Simulation summary

TiSn2Se6 (space group #12) by rVV10 → electronic density of states near the Fermi level (within about 0.2 eV) 0.356 states/eV per atom
Nb3ZnPt4 (space group #139) by DFT (r2SCAN) → enthalpy of formation -0.56 eV/atom
Au4GaAl3 (space group #123), using the Rh4GaAl3 cell parameters by DFT (PBEsol) → electronic density of states near the Fermi level (within about 0.2 eV) 0.294 states/eV per atom
scheelite-type hafnium silicate (space group #88), biaxially strained by -2.4% in the (110) plane by HSE06+BSE → binding energy E_b of the lowest-energy direct exciton 0.870 eV, excitation energy of the lowest-lying bright excitonic state 5.958 eV, refractive index at 589 nm including excitonic effects 2.052
CrSiTe3 (chromium silicon telluride) (space group #148) by DFT-LDA → total magnetic moment per atom 0.60 μB/atom [measured: saturation moment per atom 0.572 μB (single crystal, 2 K, SQUID magnetometry)]
SrPdH4 (space group Immm), +3% shear strain between [001] and [100] by HSEsol → lowest optical phonon frequency at Γ (imaginary shown as negative) 109.5 1/cm
Rh2AlSi2 (space group #164) by DFT (PBEsol) → bulk modulus 182 GPa
FeCu2Al4 (space group #139) by PET-OMat-S (machine-learned potential) → VRH shear modulus G 64.62 GPa, polycrystalline Young's modulus (Hill) 161.4 GPa, C11 201.6 GPa, C12 36.37 GPa, C13 76.39 GPa, C33 185.3 GPa
CdTe (space group R3m) by DFT (r2SCAN) → atomic volume 35.3 Å³/atom [measured: CdTe (F-43m): volume 34.01 Å³/atom (diffraction)]
SrRu2Ge2 (space group I4/mmm) by DFT (PBEsol) (remark: doubtful: it relaxed to a cell whose proportions differ from the given one's by over 8%) → electronic density of states near the Fermi level (within about 0.4 eV) 0.528 states/eV per atom
AgAu3Br3I (space group #8) by DFT (PBEsol) → average high-frequency dielectric constant 5.319, isotropically averaged refractive index n(λ → ∞) 2.306
CrP2 (chromium diphosphide) (space group #187) by DFT (r2SCAN) → enthalpy of formation -0.31 eV/atom